Crystal	Space group	Case	Theory	Remark	Cell volume per atom [Å^3/atom]	experiment
CdO	R3m, rhombohedral	-	PET-OMAD-S (machine-learned potential)	-	16.2	CdO (Fm-3m): volume 12.95 Å³/atom (diffraction)
Hg2Al3GaSe4	Cm, monoclinic	-	r2SCAN meta-GGA	-	28.0	-
PdTeO3	P21/m, monoclinic	(001) plane strained biaxially by +1%	r2SCAN+rVV10	-	15.3	-
La3Te2S	P-3m1	at 2 GPa	DFT (PBEsol)	-	28.9	-
ScInCO	P63mc, hexagonal	-	MS0	-	14.0	-
TaAu3	Pmmn, orthorhombic	-	r2SCAN meta-GGA	-	17.2	-
SrPtAs2O8	C2/m, monoclinic	-	DFT (PBEsol)	-	13.6	-
TaNbW8Mo2	P-1, triclinic	-	r2SCAN meta-GGA	-	16.1	-
TaCu2Al	P4/mmm, tetragonal	-	DFT (PBEsol)	-	13.6	-
MgZnS2	P3m1, trigonal	-	r2SCAN meta-GGA	-	21.1	-
CdMg2S3	P3m1, trigonal	-	r2SCAN meta-GGA	-	23.6	-
RbFeSe2	I-4m2, tetragonal	-	DFT-LDA	not the ground state; doubtful	23.4	-